Within LAK, a neutral zirconium-on-hafnium antisite in HfZr3 (P-6m2, #187) (36-atom cell) is found to have a density of states within about 0.4 eV of the Fermi level of 0.785 states/eV per atom.
Within PET-OMat-S (machine-learned potential), neutral interstitial boron in SnGe (P-3m1, #164) (36-atom cell, Ge-rich) is found to have a defect formation energy of 1.1 eV.
Al3InN4 (010) (Cm, #8) (8.0 Å film) was studied in DFT (r2SCAN), where its mean distance to the nearest neighbour equals 1.874 Å, its distance between the film's outermost nuclei equals 6.769 Å and its shortest distance between two atoms equals 1.789 Å.
Within HSE06@PBE, the (010) surface of CaCdS2O8 (Amm2) (10.4 Å film) is found to have an ionization energy of 8.9 eV.
A nanosheet of TiSnS4 (P2/m, #10) (2 layers) was studied in PBE+D3(BJ) (remark: doubtful), where its density of states within about 0.2 eV of the Fermi level equals 0.125 states/eV per atom.
A neutral B vacancy in NaPt3B (P6/mmm) (30-atom cell, from the pure elements) was studied in r²SCAN+D3(BJ)-ATM, where its defect formation energy equals 1.8 eV.
Ti2ZrVGe2Si6 (C222, #21) was studied in DFT (PBEsol), where its volume equals 14 Å³/atom.
WMoO6 (P4/n, #85) was studied in hybrid DFT (HSE06), where its calculated widest gap near the Fermi level equals 1.472 eV and its calculated gap between filled and empty levels equals 1.472 eV.
Within DFT (LDA), bromine substituting for tellurium in Cd3Se2Te (P-3m1, #164) (1 in 4) (remark: doubtful: it includes the strain energy of another functional's geometry) is found to have a substitution energy of -1.6 eV.
Silicon substituting for boron (site 2 of 2) in GaAl2B2N5 (R3m, #160) (12.5% Si) was studied in DFT (PBEsol), where its lattice constant a equals 2.939 Å, its lattice constant c equals 36.13 Å, its mean distance from the doped site to its nearest neighbour equals 1.755 Å and its change in volume per atom equals 2.029 %.
Within DFT (r2SCAN), Bi substituting for Ge in β-Ge3N4 (P63/m) (1 in 12) (remark: doubtful) is found to have a net spin moment of the cell of 0.499 μB and a largest spin moment on one atom of 0.097 μB.
Experiment gives the (110) surface of AlSb (F-43m) an ionisation energy of 5.22 eV (single crystal, (110) face, 2e+17 carriers per cm³, 300 K, p-type, photoemission threshold). The (110) surface of AlSb (F-43m) (8.7 Å film) was studied in RPBE, where its ionization energy equals 4.8 eV.
MgCd2ZnTe4 (I-4, #82) was studied in PET-OMat-S (machine-learned potential), where its bulk modulus equals 36 GPa.
A neutral O vacancy (5-fold site) in MgV2O6 (C2/m) (27-atom cell, from the pure elements) was studied in DFT (PBE), where its defect formation energy equals 4.1 eV.
A nanosheet of Mo2WS3Te3 was studied in DFT (r2SCAN) (remark: doubtful: it includes the strain energy of another functional's geometry), where its energy of mixing from MoSTe and WSTe as such sheets equals -2.626 meV/atom.
Within DFT (r2SCAN), the (100) surface of RuCo5 (C2/m) (18.3 Å film) (remark: doubtful) is found to have a work function of 5.1 eV.
Sn4S7Se (P3m1, #156) was studied in rev-vdW-DF2, where its calculated widest gap near the Fermi level equals 0.484 eV and its calculated gap between filled and empty levels equals 0.484 eV.
A neutral S interstitial in WMo3S8 (Pmm2) (24-atom cell, from the pure elements) was studied in optB88-vdW (remark: doubtful: it includes the strain energy of another functional's geometry), where its defect formation energy equals 3.7 eV.
Phosphorus substituting for sulfur (3-fold site) in Sr2MgB2S6 (C2/m, #12) (1 in 18) was studied in DFT (PBE) (remark: doubtful: it includes the strain energy of another functional's geometry), where its substitution energy equals 2.2 eV.
theta-Al2Cu was studied in revPBE, where its density of states within about 0.4 eV of the Fermi level equals 0.349 states/eV per atom.
In experiments on the (001) surface of TiC (Fm-3m), the work function is 3.8 eV ((001) face, experiment quoted from Oshima et al.). Within DFT (LDA), cubic titanium monocarbide (001) (6.5 Å film) is found to have a work function of 4.9 eV.
Experiment gives bulk SiC (phase not stated) a band gap of 2.86 eV (298 K, one of two polymorphs). Within hybrid DFT (HSE06), a nanosheet of silicon carbide (SiC) (P-6m2, #187) (1 layer) is found to have a calculated band gap of 3.3 eV.
The (100) surface of rutile VO2 (P42/mnm) (9.2 Å film) was studied in DFT (r2SCAN) (remark: doubtful: it includes the strain energy of another functional's geometry), where its surface energy equals 0.7 J/m2.
Experiment gives Ag (P63/mmc) a volume of 17.81 Å³/atom (diffraction). hcp elemental silver was studied in DFT (r2SCAN), where its volume equals 17 Å³/atom.
Within DFT (r2SCAN), Ga5N2P2As (R3m, #160) is found to have a density of states within about 0.4 eV of the Fermi level of 0.051 states/eV per atom.
Within DFT (PBE), aluminum substituting for carbon in SnCSi6 (R3m, #160) (1 in 4) is found to have a lattice constant a of 7.638 Å, a lattice constant c of 9.447 Å, a mean distance from the doped site to its 4 nearest neighbours of 2.539 Å and a change in volume per atom of 4.307 %.
ZrCuSiAs (100) (P4/nmm, #129) (3.6 Å film) was studied in WC, where its density of states within about 0.2 eV of the Fermi level equals 0.664 states/eV per atom.
Within DFT (LDA), Ta2NbGe3Si3 (001) (C2, #5) (13.4 Å film) (remark: doubtful: it includes the strain energy of another functional's geometry) is found to have a surface energy of 2.5 J/m2.
Within r²SCAN+D3(BJ), nitrogen substituting for oxygen (2-fold site) in Sr2HfZrO6 (I4/m, #87) (1 in 18) is found to have a net spin moment of the cell of 1 μB and a largest spin moment on one atom of 0.634 μB.
The (001) surface of chromium monosilicide (CrSi) (P2_13, #198) (6.8 Å film) was studied in DFT (LDA) (remark: doubtful: it includes the strain energy of another functional's geometry), where its surface energy equals 2.5 J/m2.
PdPt3 (111) (Pm-3m, #221) (6.9 Å film) was studied in MACE-MPA-0 (machine-learned potential), where its surface energy equals 1.5 J/m2.
Within EAM (force field), Fe2Ni3 (Immm, #71) is found to have a lowest optical phonon at the zone centre (negative if imaginary) of 65.00 cm⁻¹.